* orthorhombic Mg1 Ni1 Pt2 in Cmmm, strained +6.75% in shear between [010] and [100]: GGA-PBEsol net magnetic moment 0.00 μB per atom
* NiCoS2 in P-4m2: SCAN+rVV10 net magnetic moment 0.03 μB per atom
* tetragonal Al1 Au2 Ti1 in P4/mmm: PBEsol+SOC net magnetic moment 0.21 μB per atom
* cubic Cr1 Pd3 in Pm-3m, in the unit cell of CrRh3: rSCAN net magnetic moment 0.73 μB per atom
* FeMn4 in I4/m, at 8 GPa: optB86b-vdW net magnetic moment 0.00 μB per atom
* monoclinic Co1 Mg3 Ni2 Pt6 in C2/m: SOGGA net magnetic moment 0.31 μB per atom
* cubic Co1 Ga1 Ni2 in F-43m: LDA net magnetic moment 0.38 μB per atom
* orthorhombic In1 Mn1 N1 O1 in Pmc21: LDA (remark: not the ground state) net magnetic moment 1.21 μB per atom
* L12 Mn3Ge, uniaxial strain ∥ [001]: +2.4%, transverse dimensions constant: GGA-PBEsol net magnetic moment 1.27 μB per atom [expt.: unstrained Mn3Ge (D0_22, I4/mmm): saturation moment per atom = 0.23 μB (298 K, composition Mn3.4Ge)]
* Ca2VNi2 in C2/m: HSE net magnetic moment 0.00 μB per atom
* awaruite (Ni3Fe), -3% axial strain in the [110] direction: r2SCAN+rVV10 net magnetic moment 1.32 μB per atom [expt.: unstrained Fe0.25Ni0.75 (Pm-3m): saturation moment per atom = 1.22 μB (single crystal, 300 K, atomically ordered, volume magnetization)]
* orthorhombic Fe1 Ir1 Pt1 Ti1 in Pmmm: optB88-vdW net magnetic moment 0.54 μB per atom
* VRuFe4 in F-43m: AM05 (remark: doubtful) net magnetic moment 1.18 μB per atom
* AuCrO2 in R-3m: r²SCAN (remark: not the ground state) net magnetic moment 0.75 μB per atom
* rhombohedral Fe1 O3 V1 in R3c: r²SCAN net magnetic moment 1.20 μB per atom [expt.: Fe1 O3 V1 (phase not stated): saturation moment per atom = 0.03 μB (4.2 K, at 11 kG, weak net moment, vibrating coil magnetometer)]
* cubic Al1 Fe1 O2 Sr6 in Fm-3m, uniaxial strain ∥ [111]: -1.5%, transverse dimensions constant: HSE (remark: doubtful: the run may have ended in a false, metastable or unconverged electronic or spin state) net magnetic moment 0.14 μB per atom
* tetragonal Ba1 Mn1 Sn1 in P4/nmm: optB88-vdW net magnetic moment 0.00 μB per atom
* tetragonal Al1 Fe6 Ge1 in P4/mmm: GGA-PBEsol net magnetic moment 1.66 μB per atom
* B2 CoFe in Pm-3m: r²SCAN net magnetic moment 2.41 μB per atom [expt.: saturation moment per atom = 2.42 μB (magnetization)]
* trigonal Ba1 Gd2 O3 in P-3m1: HSE (remark: not the ground state) net magnetic moment 2.39 μB per atom
* hexagonal Bi1 Ce1 Pd1 in P63/mmc: HSE net magnetic moment 0.34 μB per atom
* MnCo2Pb3 in Cmmm, on the lattice of MnCo2Sn3: r2SCAN+rVV10 net magnetic moment 0.99 μB per atom